{"formula": "C8H8Br4", "sg": "P21/c", "case": "+1.5% biaxial strain in the (001) plane", "measured": "unstrained C8H8Br4 (P21/c): volume 13.40 Å³/atom (173 K, diffraction)", "xc": "HSE06+D3", "V/N [Å³/atom]": 14}
{"formula": "Cu₂Zn₂F₇", "sg": "#12", "case": "using the Ag₂Zn₂F₇ cell parameters", "xc": "PBEsol", "mean nearest-neighbour (NN) spacing [Å]": 1.920, "mean Cu-site bond distance (CN = 6) [Å]": 2.249}
{"formula": "PdNi₂Al", "sg": "#123", "xc": "r2SCAN", "net spin moment [μB/atom]": 0.2}
{"formula": "Zn6TiO8", "sg": "Fm-3m", "xc": "SevenNet-0 (machine-learned potential)", "wavenumber of the lowest-lying optical phonon at the Brillouin zone centre (negative if imaginary) [cm-1]": 52.13}
{"formula": "Pd₇Ge₂Si₂", "sg": "#156", "xc": "r2SCAN", "mass per unit volume [g/cc]": 8.950, "mean nearest-neighbour (NN) spacing [Å]": 2.462, "unit-cell edge length a [Å]": 3.979, "cell parameter along the c axis [Å]": 12.80, "first-shell ⟨d⟩ at the Pd site [Å]": 2.869}
{"formula": "ordered Sc₀.₅Ga₀.₅Y₃N₄", "sg": "#156", "case": "using the ScIn₆GaN₈ cell parameters", "xc": "SOGGA11-X", "calculated Eg [eV]": 4.3}
{"formula": "PbZn₃Se₄", "sg": "#160", "xc": "HSE06", "calculated Eg [eV]": 1.3}
{"formula": "Cs₃Cl₂Br", "sg": "#187", "case": "-0.8% axial strain in the [0001] direction", "xc": "PBEsol", "static dielectric constant ε0": 6}